Hg3SeTe2 [I-4m2] was studied in B3LYP, where its computed E_gap equals 0.24 eV.
Within AM05, monoclinic MgZn4O5 [#8] ((100)-plane biaxial strain: +2%) is found to have an electron effective mass of 0.19 m_0.
Within PBEsol, fcc Ag ([001] axis strained uniaxially by +2%) is found to have a cell volume per atom of 16.7 Å³ per atom. In the lab, unstrained Ag (Fm-3m) shows a volume of 17.06 Å³/atom (diffraction).
Within optB88-vdW, FeCoPtNi [Pmmm] (+1.6% biaxial strain in the (010) plane, other dimensions held) is found to have a magnetic moment of 1.41 Bohr magnetons per atom. When unstrained FeCoPtNi (alloy, Fm-3m) is measured, the saturation moment per atom is 1.452 μB (50 K, isothermal magnetization).
rhombohedral TeO3 [#167] ((0001)-plane biaxial strain: -4.5%) was studied in PBEsol, where its cell volume per atom equals 11.0 Å³ per atom. In experiments on unstrained TeO3 (R-3c), the volume is 11.27 Å³/atom (diffraction).
tetragonal VWN [#129] (using the ZrWN cell parameters) was studied in PBEsol, where its out-of-plane (c-axis) ρλ product equals 673.1 10⁻¹⁶ Ω m².
Within WC, rhombohedral MgZnTi2O6 [#146] ((0001)-plane biaxial strain: -0.5%) (remark: doubtful) is found to have a hole conductivity effective mass (directional harmonic mean) of 1.984 m_0.
monoclinic TiHf2NbO8 [#12] was studied in PBEsol (remark: doubtful), where its density of states within about 0.4 eV of the Fermi energy equals 0.312 states/eV per atom and its spin polarization ratio near the Fermi energy equals 57.72 %.
Within PBEsol, orthorhombic CdSiH3F3 [#47] is found to have a density of 3.007 g/cm^3, an average nearest-neighbor distance of 1.735 Å, a lattice parameter along the a axis of 3.479 Å, a lattice parameter b of 3.687 Å, a c of 8.633 Å and a mean bond length between the Si site and its 6 nearest neighbours of 1.747 Å.
rhombohedral Cd3ZnS3Se [#160] ((10-10)-plane biaxial strain: +0.8%) was studied in PBEsol, where its lowest zone-centre optic mode frequency (negative when imaginary) equals 50.00 cm⁻¹.
Within PBE, tetragonal Sc5N4P [#87] ((001)-plane biaxial strain: +0.75%) is found to have a lattice parameter along the a axis of 7.443 Å, a c of 4.742 Å, a density of 3.941 g/cm^3, an average nearest-neighbor distance of 2.218 Å, a minimum first-shell distance around P of 2.371 Å and a longest P bond length in the first coordination shell of 2.528 Å.
Within PBE, orthorhombic perovskite SrSnO3 [#62] ([010] axis strained uniaxially by +1%) is found to have a cell volume per atom of 13.8 Å³ per atom. Measurements on unstrained SrSnO3 (Pnma) find a volume of 13.13 Å³/atom (diffraction).
Within LDA, tetragonal Cs2AuAsCl6 [#123] (using the Cs2AuSbCl6 cell parameters) (remark: doubtful: the k-mesh, or the interpolation on it, may be too coarse) is found to have a D(EF) of 0.145 states/eV per atom.
cubic Pr2CdTiO6 [#225] (using the Pr2CoTiO6 cell parameters) was studied in PBEsol (remark: doubtful), where its D(EF) equals 2.216 states/eV per atom and its spin polarization ratio near the Fermi energy equals 97.15 %.
monoclinic CoCu3Al5 [#10] (external pressure of 6 GPa) was studied in PW91 (remark: doubtful), where its maximum site-projected spin moment equals 0.000 Bohr magnetons.
Within LDA, MnBi2Te4 [R-3m] (+3% biaxial strain in the (0001) plane, other dimensions held) is found to have a maximum site-projected spin moment of 4.666 Bohr magnetons. Measurements on unstrained MnBi2Te4 (R-3m) find an ordered moment of 4.04 μB (for Mn, 10 K, neutron powder diffraction).